Simulation summary

[r²SCAN] Y4Ni2C5 (Pmm2): shear modulus G = 91 GPa, elastic modulus (E) = 224 GPa
[PBEsol] HfSc5N4 (11-2) (C2/m, no. 12): surface energy = 1.4 J/m^2
[HSE06 with spin-orbit coupling where it matters, averaged at 300 K, over all directions] CdSbP (C2, no. 5): HSE06 mean hole effective mass mh* = 0.20 m₀
[r²SCAN] Sn3Li4Se8 (11-1) (C2/m, no. 12): surface energy = 0.2 J/m^2
[r²SCAN+rVV10] In3Nd10Te3 (P-62m, no. 189): volume per atom = 31 Å³ per atom
[r²SCAN] SnHg2SiP4 (I-4, no. 82), Co_i: lattice volume expansion due to a single cobalt interstitial = 15.1 Å³, change in total magnetic moment of the cell on adding one Co atom = 1.13 μB
[r²SCAN+rVV10] MoAs (P-6m2): bulk elastic modulus = 202 GPa
[r²SCAN] Zr5Ga6 (Cmmm): bulk elastic modulus = 121 GPa
[r²SCAN+rVV10] Cu2MgSiTe4 (I-4): shear modulus G = 22 GPa, elastic modulus (E) = 58 GPa
[r²SCAN] lanthanum stannate (La2Sn2O7) (P21/c, no. 14), (001) surface plane (remark: perhaps lowered by a distortion): surface energy = 0.9 J/m^2
[r²SCAN0] AgSr4Ba11O16 (I4/mmm, no. 139): calculated energy band gap = 2.0 eV
[band alignment in G0W0 (on r²SCAN's bands)] HoCs2F5 (101) (Pnma, no. 62) (remark: 4f levels left out): G0W0 ionization potential = 9.31 eV, electron affinity χ at the G_0W_0 level = -1.34 eV
[the study of a defect (r²SCAN, against HSE06's band edges, with one trapped carrier's self-interaction removed)] Ti3Sr2O8 (C2/m, no. 12), Hg_Ti: defect formation enthalpy at mid-gap EF under the growth conditions most favourable to the defect = 2.06 eV
[r²SCAN] Hf7AuO16 (010) (P1, no. 1) (remark: may be polar): surface energy = 1.2 J/m^2
[r²SCAN] Al4RhLu2Si2 (114) (I4/mmm, no. 139): surface energy = 1.4 J/m^2
[r²SCAN+rVV10 with the RPA's correction] Ag2GeSeS2 (Cmc21, no. 36), V_Ag⁰: Ag vacancy formation energy with RPA correction = 1.02 eV
[r²SCAN] AlZnHf (100) (Cmmm, no. 65): work function = 4.1 eV
[r²SCAN] V3Ta2Si3 (103) (I4cm, no. 108): surface energy = 2.8 J/m^2
[r²SCAN] rock salt yttrium monotelluride: D_calc = 6.14 g/cc, E_compound − E_competing phases = 35 meV atom⁻¹, cohesive energy (E_coh) = 4.72 eV/atom, density of states at the Fermi level = 0.58 per eV per atom
[band alignment (HSE06, as a correction to r²SCAN+rVV10)] TaMgLaCaO6 (10-1) (Pc, no. 7), against: GaAs: conduction-band discontinuity ΔEC with respect to GaAs (HSE06 hybrid functional) = 2.47 eV, HSE06 VBO for holes coming from GaAs = 1.97 eV, lowest carrier injection barrier from GaAs calculated with the HSE06 hybrid functional = 1.97 eV
[rev-vdW-DF2] BiOS (Cmce, no. 64): net magnetic moment μ = 0.0 Bohr magnetons per atom
[PBEsol] Zr2N (111) (P42/mnm, no. 136): work function = 3.9 eV
[r²SCAN] Li2AgF4 (C2/c): D_calc = 4.30 g/cc, E_compound − E_competing phases = 33 meV atom⁻¹, cohesive energy (E_coh) = 3.70 eV/atom
[r²SCAN] HfZrAu2Ga2 (P-6m2), (11-20) surface (remark: on (11−20), with the saddle 0.43 eV below the gas): kinetic barrier to dissociative adsorption of NH3 gas with the r2SCAN meta-GGA = 0.00 eV
[r²SCAN] BeZnS2 (01-18) (R3m, no. 160): surface energy = 0.6 J/m^2
[r²SCAN+rVV10] HoTlTe2 (0001) (R-3m, no. 166) (remark: 4f levels left out): E_vac − E_CBM (semilocal DFT) = 2.55 eV, IE (semilocal DFT) = 3.30 eV
[r²SCAN+rVV10] InY3N2 (P63/mmc, no. 194): bulk elastic modulus = 110 GPa
[r²SCAN] Pt2Si (I4/mmm), interstitial Co: Eb of one added Co atom = -1.47 eV, lattice volume expansion due to a single cobalt interstitial = 6.0 Å³, change in total magnetic moment of the cell on adding one Co atom = 1.54 μB
[the study of adsorption in BEEF-vdW (on RPBE's structures)] ZrTe4 (100) (P4/mcc, no. 124), slab: large: BEEF-vdW ensemble spread of the S* binding energy = 0.12 eV
[r²SCAN+rVV10] ZnBa2S3 (Pnma, no. 62): calculated energy band gap = 2.3 eV [observed: band gap = 3.18 eV (powder, optical absorption spectrum)]
[r²SCAN] YPdAg2 (I4/mmm), (001) surface: surface energy = 1.2 J/m^2
[B3LYP] Zn16O15S (Cm, no. 8): D_calc = 5.39 g/cc, E_compound − E_competing phases = 25 meV atom⁻¹